Calculated properties

We ran r²SCAN on ordered AgBr0.5Cl0.5 [Cmmm] (lattice fixed to that of Na2BrCl) (remark: without LO-TO splitting) and found that its highest Γ-point phonon frequency is 162 cm-1.
When SnSiC [P-3m1] (-1.5% uniaxial strain along [1-100]) is calculated with SevenNet-0 (machine-learned potential) (remark: without LO-TO splitting), the highest Γ-point phonon frequency is 1215 cm-1.
When hexagonal LiO [P63/mmc] is calculated with GGA-PBEsol (remark: without LO-TO splitting), the highest Γ-point phonon frequency is 826 cm-1. Measurements on LiO (P63/mmc) find a highest zone-centre phonon of 790 cm⁻¹ (powder, Raman).
When ordered In0.5Ga0.5S [R3m] (under uniaxial strain of +1% in the [0001] direction, other dimensions fixed) is calculated with r2SCAN+D3(BJ) (remark: without LO-TO splitting), the highest Γ-point phonon frequency is 340 cm-1.
When Ag3SO4F [P-43m] is calculated with PET-MAD-S 1.6 (machine-learned potential) (remark: without LO-TO splitting), the highest Γ-point phonon frequency is 1015 cm-1.
When C6N6O3 [P6_3/m] is calculated with rVV10 (remark: without LO-TO splitting), the highest Γ-point phonon frequency is 2168 cm-1.
We ran HSE on Mg5PdZn [P4/mmm] (remark: without LO-TO splitting) and found that its highest Γ-point phonon frequency is 285 cm-1.
We ran GGA-PBEsol on VIr2Zn [P4/mmm] (external pressure of 2 GPa) (remark: without LO-TO splitting) and found that its highest Γ-point phonon frequency is 297 cm-1.
When RhPdCuAl [F-43m] (at 12 GPa) is calculated with PET-MAD-S 1.6 (machine-learned potential) (remark: without LO-TO splitting), the highest Γ-point phonon frequency is 319 cm-1.
When BaCuPF [P4/nmm] (lattice fixed to that of BaMnPF) is calculated with GGA-PBEsol (remark: without LO-TO splitting), the highest Γ-point phonon frequency is 303 cm-1.
When CuAlSn [F-43m] is calculated with r²SCAN (remark: without LO-TO splitting), the highest Γ-point phonon frequency is 210 cm-1.
When ordered GaP0.8As0.2 [I-4] is calculated with r²SCAN (remark: without LO-TO splitting), the highest Γ-point phonon frequency is 389 cm-1.
We ran HSE on Hf2NbC3 [P-3m1] (+1.6% uniaxial strain along [0001]) (remark: without LO-TO splitting) and found that its highest Γ-point phonon frequency is 659 cm-1.
When Nb2B [R3m] is calculated with GGA-PBEsol (remark: without LO-TO splitting), the highest Γ-point phonon frequency is 872 cm-1.
We ran HSE on CsNaH2I4 [I422] (remark: without LO-TO splitting) and found that its highest Γ-point phonon frequency is 675 cm-1.
When AgAl4 [R-3m] is calculated with SevenNet-l3i5 (machine-learned potential) (remark: without LO-TO splitting), the highest Γ-point phonon frequency is 304 cm-1.